DFT results

Within PBE+D3(BJ), a sheet of BaSnF4 [P4/nmm] (2 layers) is found to have an ionization potential of 5.56 eV.
Within DFT (PBEsol), a beta-Si3N4(0001) slab [P63/m] (4.4 Å slab) is found to have an ionization potential of 5.88 eV.
an ordered InP0.8Sb0.2(1 0 0) slab [I-4m2] (4.3 Å slab) was studied in DFT (PBEsol), where its ionization potential equals 4.72 eV.
Within DFT (PBEsol), an ordered In0.25Al0.5Ga0.25As0.75Sb0.25(0 1 0) slab [Cm] (6.2 Å slab) is found to have an ionization potential of 5.06 eV.
The (11-20) surface of Ga3PAs2 [P3m1] (7.9 Å film) was studied in PBE0@PBE, where its ionization potential equals 5.83 eV.
A sheet of SnPtSe4 [P2/m] (1 layer) was studied in PBE+D3(BJ), where its ionization potential equals 5.44 eV.
A 2D sheet of ordered GaSe0.5S0.5 [P-3m1] (layer number N = 1) was studied in vdW-DF2 (remark: doubtful), where its ionization potential equals 6.35 eV.
a GaAlNAs(11-20) slab [R3m] (7.1 Å slab) was studied in DFT (r2SCAN), where its ionization potential equals 5.22 eV.
Within DFT (LDA), a sheet of B2O3 [R-3c] (2 layers) is found to have an ionization potential of 7.44 eV.
an ordered Sn0.5Si0.5O2(0 1 0) slab [Cmmm] (9.7 Å slab) was studied in PBE+D3, where its ionization potential equals 6.97 eV.
Within DFT (r2SCAN), the (11-20) surface of InGa3AlP5 [R3m] (5.9 Å film) is found to have an ionization potential of 5.69 eV.
A 2D sheet of 3R-MoS2 (4 ML) was studied in rVV10 (remark: doubtful), where its ionization potential equals 5.34 eV. Experimentally, MoS2 (2H monolayer, P63/mmc) has an ionisation energy of 6.02 eV (monolayer, UPS).
Within HSE06@PBE, a slab model of the (11-20) surface of ordered Cd0.5Zn0.5S (film thickness ~8 Å, plane indexed on the ordered lattice, O replacing the outermost S atoms) is found to have an ionization potential of 6.76 eV.
a TiPtGe2(1 0 0) slab [Pmn21] (3.7 Å slab) was studied in DFT (r2SCAN), where its ionization potential equals 4.29 eV.
an ordered Mg0.5Zn0.5Te(11-20) slab [R3m] (4.4 Å slab) was studied in HSE06@PBE, where its ionization potential equals 6.18 eV.
Within PBE+D3(BJ), a 2D sheet of BiSbSTe2 [C2/m] (2 ML) is found to have an ionization potential of 4.89 eV.
Within r2SCAN+D4, a zincblende CdSe(1 1 0) slab (11.0 Å slab) is found to have an ionization potential of 5.98 eV. Experimentally, CdSe (phase not stated) has an ionisation energy of 6.62 eV (single crystal, (110) face, 1x1 surface).
an AgCuAs2S2(1 0 0) slab [Pmn21] (7.8 Å slab) was studied in DFT (PBE), where its ionization potential equals 5.07 eV.
Within SCAN, the (100) surface of Mg4ZnO5 [C2/m] (12.9 Å film) is found to have an ionization potential of 4.41 eV.
an ordered Ga0.5Al0.5N(1 1 0) slab [P4/mmm] (4.1 Å slab) was studied in HSE06@PBE, where its ionization potential equals 5.16 eV.
a rocksalt SnSe(0 0 1) slab (9.1 Å slab) was studied in DFT (PBE), where its ionization potential equals 4.20 eV. Experimentally, SnSe (orthorhombic (GeS-type, Pnma)) has an ionisation energy of 4.92 eV ((100) face, XPS secondary cut-off).
a thortveitite-type In2Ge2O7(1 1 0) slab [C2/m] (15.7 Å slab) was studied in DFT (LDA), where its ionization potential equals 7.67 eV.
Within hybrid DFT (HSE06), the (11-20) surface of Al2NP [R3m] (6.9 Å film) is found to have an ionization potential of 5.73 eV.
a CuPt-type In0.5Ga0.5As(11-20) slab (12.5 Å slab) was studied in DFT (PBEsol), where its ionization potential equals 4.89 eV.
an ordered Cd0.5Zn0.5Te(11-20) slab [R3m] (9.0 Å slab) was studied in DFT (PBE), where its ionization potential equals 5.30 eV.
The (11-20) surface of Cd4SeTe3 [R3m] (6.9 Å film) was studied in DFT (PBE), where its ionization potential equals 5.37 eV.
Within PBE0@PBE, a CaCd2P2(11-20) slab [P-3m1] (6.5 Å slab) is found to have an ionization potential of 5.18 eV.
Within HSE06@PBE, a 2D sheet of 4H-SnS2 (2 ML) is found to have an ionization potential of 7.28 eV. When SnS2 (P-3m1) is measured, the ionisation energy is 6.54 eV.
Within PBE+D3(BJ), a 2D sheet of BiSb3Te6 [Cm] (layer number N = 1) is found to have an ionization potential of 5.01 eV.
Within HSE06@PBE, a 2D sheet of Sn3S4Se2 [C2/m] (2 ML) is found to have an ionization potential of 6.57 eV.
an ordered In0.5Ga0.5As0.5Sb0.5(11-20) slab [R3m] (6.6 Å slab) was studied in DFT (PBE), where its ionization potential equals 4.77 eV.
A 2D sheet of 3R-InSe (3 ML) was studied in PBE+D3(BJ), where its ionization potential equals 5.48 eV.